crystal, space group, case, method, remark, result, measured
tetragonal MoPt7, I4/mmm, "neutral platinum vacancy (next to 12 Pt), 40-atom supercell, Pt-rich conditions", optB88-vdW, doubtful: it includes the strain energy of another functional's geometry, E_f 1.07 eV, -
Sn2Ge2Se3Te, Pm, "Bi substituting for Se (site 4 of 6), 1 in 12", DFT-r2SCAN, doubtful: it includes the strain energy of another functional's geometry, substitution energy E_sub 1.92 eV, -
kesterite Ag2GeSe4Zn, -, -, LC-ωPBE, -, theoretical largest Eg near the Fermi energy 6.174 eV; theoretical gap between the highest occupied and lowest unoccupied levels 6.174 eV, -
CuAuO2, P63/mmc, -, DFT-PBEsol, -, mean density of states in a window of roughly ±0.4 eV centred on EF 0.723 states/eV per atom; spin polarization near the Fermi level 2.59 %; largest atomic spin magnetic moment 0.466 μ_B, -
monoclinic LaPt8Sr3, Cm, "neutral antisite lanthanum on the strontium sublattice (next to 1 La, 12 Pt and 3 Sr), 36-atom supercell", r²SCAN+D3(BJ)+SOC, -, mean density of states in a window of roughly ±0.4 eV centred on EF 0.570 states/eV per atom, -
Nb2Pt, -, "(101) surface slab, approximately 12 Å thick, with Hf on the outermost Nb sites", DFT-HSE06, -, mean density of states in a window of roughly ±0.2 eV centred on EF 0.748 states/eV per atom, -
tetragonal IrLa8Pt5, I-4, "lanthanum-site hafnium (next to 3 Pt), Hf doping level: 6.25%", r²SCAN+rVV10, -, mean density of states in a window of roughly ±0.4 eV centred on EF 0.784 states/eV per atom, -
tetragonal HfN5VZr3, I4mm, "(1 1 0) surface plane, 9.0 Å thin film", DFT-r2SCAN, not the ground state, average distance from each atom to its closest neighbor 2.151 Å; geometric slab thickness excluding atomic radii 6.904 Å; minimum atomic pair distance r_min 2.065 Å, -
orthorhombic CaO4Ti2, Cmcm, "calcium-site scandium, 1/6 substitution", DFT-r2SCAN, -, substitution energy E_sub 0.48 eV, -
Ru7Co, P-6m2, "(11-20) surface, 5.4 Å film", MACE-MPA-0 (machine-learned potential), -, E_surf 2.96 J m-2, -
Na3BS3, C2/c, "P substituting for S (site 2 of 2), 1 in 12", DFT-HSE06, -, unit-cell parameter a 11.87 Å; unit-cell parameter b 6.663 Å; c 8.532 Å; mean dopant–nearest-neighbour distance 1.866 Å; atomic volume change ΔΩ/Ω0 1.275 %, -
tetragonal Hf2PtV, P4/mmm, "(1 1 0) surface plane, 9.2 Å thin film", DFT-r2SCAN, -, average distance from each atom to its closest neighbor 2.769 Å; geometric slab thickness excluding atomic radii 7.056 Å; minimum atomic pair distance r_min 2.746 Å, -
3R-CuGaO2, -, "copper-site silver, Ag doping level: 25%", DD-RSH-CAM, -, theoretical largest Eg near the Fermi energy 2.942 eV; theoretical gap between the highest occupied and lowest unoccupied levels 2.942 eV, "undoped CuGaO2 (R-3m): band gap 2.55 eV (powder, optical absorption)"
Ta5Mo3, P4/mmm, "neutral Mo-on-Ta antisite (site 3 of 3), 32-atom cell", DFT (LDA), -, mean density of states in a window of roughly ±0.4 eV centred on EF 0.868 states/eV per atom, -
cubic Ga2MnNi3V2, Pn-3m, -, BEEF-vdW, doubtful: it includes the strain energy of another functional's geometry, VMn2Ga–VNi2Ga mixing energy (Fm-3m endmembers as reference) -6.511 meV atom⁻¹, -
tetragonal Ba9In4, I4/m, "(1 0 1) surface plane, 16.2 Å thin film", DFT-PBEsol, -, E_surf 0.42 J m-2, -
corundum-type Ga2O3, -, "gallium-site palladium, 1/16 substitution", r²SCAN+D3(BJ)-ATM, -, total spin moment per cell 1 μ_B; largest atomic spin magnetic moment 0.602 μ_B, -
Ga4AlAs5, Cm, "(010) surface, 8.1 Å film", PBEsol+D3(BJ), -, ionization energy 5.07 eV, -
tetragonal Au3Ga4La2Mg, P-4m2, -, DFT-r2SCAN, -, mean density of states in a window of roughly ±0.4 eV centred on EF 0.473 states/eV per atom, -
chalcopyrite P2SnZn, -, "tin-site lutetium, 1/10 substitution", MS0, -, theoretical largest Eg near the Fermi energy 1.413 eV; theoretical gap between the highest occupied and lowest unoccupied levels 0.000 eV, "undoped P2SnZn (I-42d): band gap 1.66 eV (298 K, direct)"
orthorhombic InPd4Sb3, Imm2, -, DFT-PBEsol, -, volume 19.9 Å3/atom, -
orthorhombic Ga2Sc5Te, Fmmm, "gallium-site silicon, 1/8 substitution", DFT-r2SCAN, -, mean density of states in a window of roughly ±0.4 eV centred on EF 1.081 states/eV per atom, -
LaTaO4, P2/c, -, RPA@r²SCAN, -, ΔHf -3.45 eV atom⁻¹, -
CrVO4-type InPO4, Cmcm, "Pb substituting for In, 1 in 8", PBE0, -, theoretical largest Eg near the Fermi energy 2.212 eV; theoretical gap between the highest occupied and lowest unoccupied levels 1.710 eV; total spin moment per cell 1 μ_B; largest atomic spin magnetic moment 0.340 μ_B, "undoped InPO4 (orthorhombic, Cmcm): band gap 4.5 eV"